Simulation summary

* LaTiGe in No. 129: DFT-PBEsol crystal density 6.440 g/cm^3, mean NN distance 2.820 Å, a-axis length 4.118 Å, lattice constant c 7.887 Å, La-site bond length averaged over the 9 nearest neighbours 3.290 Å [lab value: a = 4.17, c = 8.09 Å (powder X-ray diffraction)]
* Hf₂ZrGeO₈ in No. 38: DFT-PBE crystal density 7.953 g/cm^3, mean NN distance 1.968 Å, a-axis length 3.625 Å, lattice parameter b 6.918 Å, lattice constant c 10.81 Å, Ge-site bond length averaged over the 4 nearest neighbours 1.914 Å
* SrSnO₃ (strontium tin oxide) in No. 148: DFT-PBEsol crystal density 5.748 g/cm^3, mean NN distance 2.145 Å, a-axis length 5.620 Å, lattice constant c 16.12 Å, Sr-site bond length averaged over the 6 nearest neighbours 2.520 Å [lab value: SrSnO3 (perovskite, Pnma): density = 6.434 g/cm³ (from unit-cell volume)]
* Pb₂ZrTiO₆ (lead zirconate titanate 50/50) in No. 123: DFT-PBEsol crystal density 8.219 g/cm^3, mean NN distance 2.149 Å, a-axis length 5.685 Å, lattice constant c 4.061 Å, Pb-site bond length averaged over the 12 nearest neighbours 2.853 Å
* Nb₂GaCo₃ in No. 194: DFT-PBEsol crystal density 9.286 g/cm^3, mean NN distance 2.471 Å, a-axis length 4.853 Å, lattice constant c 7.580 Å, Ga-site bond length averaged over the 6 nearest neighbours 2.388 Å
* Fe₃Co₂Pt in No. 65: DFT-PBE crystal density 10.68 g/cm^3, mean NN distance 2.494 Å, a-axis length 3.941 Å, lattice parameter b 11.65 Å, lattice constant c 3.253 Å, Pt-site bond length averaged over the 14 nearest neighbours 2.727 Å
* Sr2SnTiO6 in P4mm: DFT-PBE crystal density 5.505 g/cm^3, mean NN distance 2.107 Å, a-axis length 5.672 Å, lattice constant c 4.105 Å, Sr-site bond length averaged over the 12 nearest neighbours 2.862 Å
* TiTa₂Nb₂N₅ in No. 139: DFT-PBEsol crystal density 10.75 g/cm^3, mean NN distance 2.139 Å, a-axis length 3.069 Å, lattice constant c 21.84 Å, Ti-site bond length averaged over the 6 nearest neighbours 2.129 Å